DFT results

Compound, Symmetry, System, Theory, Remark, Result, experiment
orthorhombic Ta7Mo, "Cmmm, No. 65", -, DFT-r2SCAN, -, crystal density 15.97 g/cm^3; ΔE vs. competing phases 17 meV/atom; atomization energy per atom 7.72 eV per atom; density of states at the Fermi energy 1.10 per eV per atom, -
orthorhombic Zn2NCl, "Pna2_1, No. 33", start: r²SCAN, G0W0@r²SCAN, -, smallest direct energy gap from single-shot GW with r²SCAN orbitals and eigenvalues 4.03 eV; difference between the direct and fundamental band gaps (G0W0 from r2SCAN) 0.03 eV, band gap 3.21 eV
monoclinic Ca2Ti3O8(100), "C2/m, No. 12", on: cation, DFT-r2SCAN, -, adsorption energy E_ads of CO on a surface metal or metalloid cation -0.45 eV; adsorption energy E_ads of H2O on a surface metal or metalloid cation -1.16 eV; CO adsorption energy minus H2O adsorption energy on a metal/metalloid cation 0.72 eV, -
monoclinic K3Os2O8, "C2/m, No. 12", -, DFT-r2SCAN, -, elongation ratio of the Wulff shape 1.1; Wulff shape flatness 1.013; dominant facet family's share of the equilibrium crystal shape (ECS) area 26 %; Wulff-shape surface energy Σγ_hkl A_hkl/ΣA_hkl 0.24 J/m²; formation energy of a 5 nm nanoparticle -1.438 eV per atom; ECS sphericity 0.93, -
cubic Pt6CuGa(110), "Fm-3m, No. 225", -, DFT-r2SCAN, -, work function 5.0 eV, -
tetragonal Au5InSi(112), "P4/mmm, No. 123", -, DFT-r2SCAN, -, work function 4.7 eV, -
YPd2Ga, Pnma, -, DFT-r2SCAN, -, modulus of rigidity (G) 35 GPa; elastic modulus 95 GPa, -
orthorhombic ThAlGe, "Cmcm, No. 63", -, DFT-r2SCAN, -, net spin moment 0.0 μB/atom, -
tetragonal MgZnS2, "P-4m2, No. 115", -, "a calculation of effective masses (r²SCAN on HSE06's structure, without spin-orbit coupling)", -, energy separation between the VBM and the opposite-spin valence band edge 0.00 eV, -
cubic MgHg3Te4, "P-43m, No. 215", -, r²SCAN+rVV10, -, crystal density 6.86 g/cm^3; ΔE vs. competing phases 13 meV/atom; atomization energy per atom 2.10 eV per atom, -
triclinic CuAl7W12O48, "P1, No. 1", -, PBE0, the magnetic order is undecided, largest local moment 1.22 μ_B; μ_0M_s 0.02 T, -
Heusler Co2FeGe, -, -, DFT-r2SCAN, -, elongation ratio of the Wulff shape 1; Wulff shape flatness 1; Wulff-shape surface energy Σγ_hkl A_hkl/ΣA_hkl 2.041 J/m²; formation energy of a 5 nm nanoparticle -0.015 eV per atom; ECS sphericity 0.93, -
trigonal In2TeO6, "P321, No. 150", -, G0W0 with spin-orbit coupling, -, calculated band gap 3.6 eV, -
tetragonal Pt2ZnAl(101), "P4/mmm, No. 123", -, DFT-r2SCAN, -, work function 4.9 eV, -
GdIr3B2, P6/mmm, -, DFT-r2SCAN, -, volume per atom 13 Å^3/atom, -
rhombohedral SrHfSb2, "R-3m, No. 166", -, r²SCAN+rVV10, -, crystal density 7.14 g/cm^3; ΔE vs. competing phases -23 meV/atom; atomization energy per atom 4.48 eV per atom; density of states at the Fermi energy 0.17 per eV per atom, -
monoclinic Mg2BN2Br, "C2/c, No. 15", -, r²SCAN+rVV10, -, crystal density 3.03 g/cm^3; ΔE vs. competing phases 10 meV/atom; atomization energy per atom 4.79 eV per atom, "Mg2BN2Br (monoclinic): density 3.004 g/cm³ (powder, X-ray density)"
CaHgO2, R-3m, -, HSEsol, -, volume per atom 17 Å^3/atom, -
tetragonal Na2NiH4, "I4/mmm, No. 139", -, DFT-r2SCAN, -, largest local moment 0.84 μ_B; μ_0M_s 0.00 T; energy advantage of parallel spin alignment over the best alternative arrangement -110 meV per magnetic atom, -
cadmium ferrite (CdFe2O4), -, (331) surface plane, r²SCAN+U+rVV10, -, specific surface energy 1.5 J/m², -
Cs2Pd(IO3)6, R-3, -, DFT-r2SCAN, -, heat of formation -0.6 eV per atom, -
tetragonal LiSc2Rh3, "P4/mmm, No. 123", -, DFT-r2SCAN, -, net spin moment 0.0 μB/atom, -
rhombohedral NaInS2, "R-3m, No. 166", -, DFT-r2SCAN, -, volume per atom 21 Å^3/atom, volume 20.76 Å³/atom (diffraction)
thortveitite-type Ca2As2O7, -, -, "HSE06 with spin-orbit coupling where it matters, at 300 K", -, HSE06 electron DOS mass 0.51 m_0, -